{"compound": "rhombohedral praseodymium chromium oxide PrCrO3", "space_group": "R-3c", "method": "PBEsol", "magnetic moment [Bohr magnetons per atom]": 1.0}
{"compound": "tetragonal Sr2CrO2Cl2", "space_group": "I4/mmm", "method": "r²SCAN", "remark": "not the ground state", "magnetic moment [Bohr magnetons per atom]": 0.6}
{"compound": "rhombohedral lanthanum cobalt nickel oxide La2CoNiO6", "space_group": "R-3", "system": "applied [11-20]–[1-100] shear of +1.2%", "method": "HSE06", "magnetic moment [Bohr magnetons per atom]": 0.3}
{"compound": "ScZrNi2", "space_group": "Fm-3m", "system": "on the lattice of ScZrRu2", "method": "TM", "magnetic moment [Bohr magnetons per atom]": 0.0}
{"compound": "rhombohedral barium chromium fluoride BaCrF6", "space_group": "R-3m", "method": "SOGGA11", "magnetic moment [Bohr magnetons per atom]": 0.2}
{"compound": "rhombohedral barium osmium bismuth oxide Ba2OsBiO6", "space_group": "R-3", "method": "AM05", "remark": "not the ground state", "magnetic moment [Bohr magnetons per atom]": 0.3}
{"compound": "tetragonal intermetallic NbCoGa2", "space_group": "P4/mmm", "system": "uniaxial [100] strain of -3%, laterally clamped", "method": "r²SCAN", "magnetic moment [Bohr magnetons per atom]": 0.1}
{"compound": "GdTaO4", "space_group": "P2/c", "system": "+2% biaxial strain in the (001) plane, other dimensions held", "method": "rev-vdW-DF2+U", "magnetic moment [Bohr magnetons per atom]": 1.2, "experiment": "unstrained GdTaO4 (C2/c): saturation moment per atom = 1.147 μB (powder, saturating magnetisation at 2 K and 9 T)"}
{"compound": "cubic platinum cobalt silicide PtCoSi", "space_group": "F-43m", "system": "lattice parameters set to PtPdSi values", "method": "TM", "magnetic moment [Bohr magnetons per atom]": 0.0}
{"compound": "cubic francium manganese chloride Fr2MnCl6", "space_group": "Fm-3m", "method": "WC", "magnetic moment [Bohr magnetons per atom]": 0.3}
{"compound": "cubic intermetallic HfMnAuRh", "space_group": "F-43m", "system": "lattice parameters set to HfMnRuRh values", "method": "LDA", "magnetic moment [Bohr magnetons per atom]": 1.0}
{"compound": "hexagonal manganese molybdenum nitride MnMoN2", "space_group": "P63/mmc", "method": "WC", "remark": "not the ground state", "magnetic moment [Bohr magnetons per atom]": 1.2}